Ca2AgSi [Fm-3m] by TM -> mean atomic volume 23 Å³ per atom
wurtzite ZnTe [P6<sub>3</sub>mc, no. 186], ε_[11-20] = +0.75%, uniaxial by DFT (r2SCAN) -> mean atomic volume 29 Å³ per atom [observed: unstrained ZnTe (P63mc): volume 27.59 Å³/atom (diffraction)]
rhombohedral scandium indium aluminum nitride ScIn<sub>2</sub>AlN<sub>4</sub> [R-3m, no. 166], under an applied pressure of 8 GPa by DFT (r2SCAN) -> mean atomic volume 11 Å³ per atom
DyCoSi [P4/nmm] by MS0 -> mean atomic volume 17 Å³ per atom [observed: DyCoSi (Pnma): volume 16.86 Å³/atom (diffraction)]